DFT results

At the HSE06+BSE level, HfMg2O4 in C2/m shows a refractive index at 589 nm with excitons of 1.911.
According to HSE06+BSE, Sn2CdZnMg2O8 in Imm2 has a refractive index at 589 nm with excitons of 2.026.
At the HSE06+BSE level, SrAg2I4 in C2/m shows a refractive index at 589 nm with excitons of 2.275.
At the HSE06+BSE level, ordered Sc0.5In0.5N in Pmmn shows a refractive index at 589 nm with excitons of 3.020.
Experiment gives unstrained SiC (2H, P63mc) a refractive index of 2.6686 (at 500 nm). At the G0W0+BSE level, 2H-silicon carbide in P6_3mc (+1.2% strain applied along the [1-100] axis) shows a refractive index at 589 nm with excitons of 2.725.
According to HSE06+BSE, HfLaSbO6 in P312 has a refractive index at 589 nm with excitons of 2.022.
Experimentally, HfO2 (monoclinic, P21/c) has a refractive index of 1.88 (film, at 630 nm, sputtered 120 min, 410 nm thick, spectrophotometry). According to HSE06+BSE, monoclinic HfO2 in P21/c (-3.6% uniaxial strain along [100]) has a refractive index at 589 nm with excitons of 2.235.
At the HSE06+BSE level, Be2Li3NaS4 in Cm (under 8 GPa) shows a refractive index at 589 nm with excitons of 2.392.
According to HSE06+BSE, Y2O2ClI in P4mm has a refractive index at 589 nm with excitons of 2.165.
According to HSE06+BSE, Ba3SrCl8 in Pm-3m has a refractive index at 589 nm with excitons of 1.865.
According to HSE06+BSE, GeSi4C5 in P3m1 has a refractive index at 589 nm with excitons of 2.680.
According to HSE06+BSE, RbKLi2Se2 in P4mm has a refractive index at 589 nm with excitons of 2.322.
At the HSE06+BSE level, AlSiCN in P3m1 (biaxially strained by +2.4% in the (0001) plane) shows a refractive index at 589 nm with excitons of 2.531.
According to HSE06+BSE, hafnium germanate (HfGeO4) in Cmmm (under 20 GPa) has a refractive index at 589 nm with excitons of 2.049.
In experiments on GaAl2N3 (alloy, P63mc), the refractive index is 2.211 (film, along c, prism coupling at 632.8 nm). According to HSE06+BSE, GaAl2N3 in P-3m1 (+1.2% shear strain between [0001] and [1-100]) has a refractive index at 589 nm with excitons of 2.497.
According to HSE06+BSE, BaSrHf2O6 in R3 (+1.5% shear strain between [0001] and [11-20]) has a refractive index at 589 nm with excitons of 2.029.